Computed values

B1 LiH / r2SCAN0 / calculated VBM–CBM gap: 5.08 eV
EuMnO3 in Pnma, #62 / LDA / formation energy from the elements: -2.75 eV per atom
Mo2S3 in P21/m, #11 / BLYP / magnetic moment per atom: 0.00 μB per atom
Na2CdSnS4 in C2, #5 / r2SCAN+D3 / calculated minimum direct band gap: 2.45 eV
klockmannite CuSe in P63/mmc / vdW-DF2 / formation energy from the elements: -0.18 eV per atom; vs experimental value: formation enthalpy -40 kJ/mol (hexagonal)
GdPt in Pnma, #62 / MACE-MPA-0 (a learned potential that was trained on PBE), at its own relaxed structure and not DFT's / formation energy from the elements: -1.24 eV per atom; vs experimental value: formation enthalpy -218.6 kJ/mol (powder, direct synthesis calorimetry)
tetragonal TlSe / OFR2 / cell parameter a: 7.997 Å / lattice parameter c: 7.009 Å; vs experimental value: a = 8.024 Å (B37)
alpha-NbO2 in I41/a / revPBE+D3 / elastic constant C33: 367 GPa / elastic constant C44: 83.3 GPa / elastic constant C66: 43.1 GPa; vs experimental value: C33 388 GPa (single crystal, 293 K), C44 94 GPa (single crystal, 293 K), C66 57 GPa (295 K, ultrasonic velocities)
half-Heusler ZrNiSn / BLYP / cell parameter a: 6.239 Å; vs experimental value: a = 6.113 Å (MgAgAs type, X-ray powder diffraction)
beta-GaS in P63/mmc / B3LYP (remark: it relaxed far from the starting structure; of the electrons alone, at long wavelengths) / index of refraction: 1.95 / optical birefringence: 0.647; vs experimental value: refractive index 2.715 (at 633 nm)
orthorhombic KCN in Pmmn, #59 / r2SCANh / cell parameter a: 4.198 Å / b: 6.078 Å / lattice parameter c: 5.292 Å; vs experimental value: a = 4.2 Å (neutron diffraction, on the paper's own axes)
NaCl-type TmTe, 4f electrons in the valence / r2SCANh / magnetic moment per atom: 0.01 μB per atom
CsLu7Se11 in Cmce, #64 / PBE+D3 / average volume per atom: 27.7 Å³ per atom; vs experimental value: volume 28.19 Å³/atom (293 K, diffraction)
half-Heusler MnNiSb in F-43m, #216 / optB88-vdW / average volume per atom: 17.2 Å³ per atom; vs experimental value: volume 17.35 Å³/atom (diffraction)
LaAuSb2 in P4/nmm / HSE06+D3 / formation energy from the elements: -0.95 eV per atom
LaPO4 in P21/c / PET-OMat (a learned potential that was trained on PBE), at its own relaxed structure and not DFT's / formation energy from the elements: -3.04 eV per atom; vs experimental value: formation enthalpy -1912.5 kJ/mol, or -3.3036 eV/atom (monoclinic, 298 K)
rock-salt SrSe / RPBE (remark: without LO-TO splitting) / highest phonon wavenumber at q = 0 (without LO–TO splitting): 117 1/cm; vs experimental value: zone-centre TO phonon 141 cm⁻¹
HoIr in Pm-3m / r2SCAN+D4 (remark: 4f moments left out) / spin moment per Ir atom: 0.18 μ_B
cubic HgF2 / BLYP / cell parameter a: 5.709 Å; vs experimental value: a = 5.551 Å (fluorite or antifluorite)
CsCl-type PdIn / revPBE / cell parameter a: 3.330 Å; vs experimental value: a = 3.25 Å (B2)
CaMg2Bi2 in P-3m1, #164 / r2SCAN+D3 / cell parameter a: 4.720 Å / lattice parameter c: 7.628 Å; vs experimental value: a = 4.733, c = 7.678 Å (CaAl2Si2 type, trigonal, 300 K, neutron powder diffraction)
hcp Ru / vdW-DF3-opt2 / average volume per atom: 13.6 Å³ per atom; vs experimental value: volume 13.57 Å³/atom (diffraction)
cubic perovskite BaSnO3 / r2SCAN+D4 / B_0: 161 GPa; vs experimental value: bulk modulus 145.87 GPa (ceramic, 298 K, 95% dense, derived from measured E and G)
Ni2VGa in Fm-3m / PBE+D3 / formation energy from the elements: -0.31 eV per atom